DFT results

Task: estimate the r2SCAN-L result for Cd8SeS3Te4 (space group C2).
Answer: calculated direct gap Eg,dir 0.987 eV

Task: estimate the r²SCAN result for orthorhombic NbTiLu2O7 (space group Cmcm, No. 63).
Answer: maximum site-projected spin moment 0.936 Bohr magnetons

Q: What does HSE06 give for tetragonal MgSnPbSe3 (space group I4mm, No. 107)?
A: The calculated energy gap is 0.77 eV.

Q: What does N12 give for Ag2Li2MoO4 (space group C2/m)?
A: The mean density of states in a window of roughly ±0.2 eV centred on EF is 0.123 states/eV per atom.

Q: What does r²SCAN give for CsCl-type AlIr (+1.5% uniaxial strain along [001])?
A: The density is 13.51 g/cc, the average nearest-neighbour interatomic distance is 2.597 Å, the minimum first-shell coordination distance d_min of Ir is 2.597 Å, the longest center-to-vertex distance in the Ir coordination polyhedron is 2.597 Å and the average transverse strain is -0.527 %.
Measurements on unstrained AlIr (Pm-3m) find a density of 13.709 g/cm³ (X-ray).

Q: What does r²SCAN give for Li2MgCdN2 (space group R3m) (on the lattice of Li2MgZnN2)?
A: The calculated energy gap is 1.44 eV.

Q: What does rev-vdW-DF2 give for hexagonal W3Se2Te4 (space group P-6m2, No. 187)?
A: The average volume per atom is 24.6 Å^3/atom.

Q: What does HSE06 give for hcp ruthenium?
A: The average volume per atom is 13.2 Å^3/atom.
As measured, Ru (P63/mmc) has a volume of 13.55 Å³/atom (diffraction).

Task: estimate the HSE06 result for NaLaIn2I6 (space group R3) (-4.5% uniaxial strain along [0001]).
Answer: calculated energy gap 3.51 eV

Q: What does HSE06+D3(BJ) give for SO2 (space group Aea2)?
A: The calculated energy gap is 4.15 eV.

Task: estimate the rVV10 result for orthorhombic C2H2N2O (space group Pnma, No. 62) (at 4 GPa).
Answer: calculated energy gap 3.43 eV

Task: estimate the MACE-MPA-0+D3(BJ) (machine-learned potential) result for tetragonal Sn3Bi4O12 (space group I4/mmm, No. 139).
Answer: heat of formation -1.57 eV per atom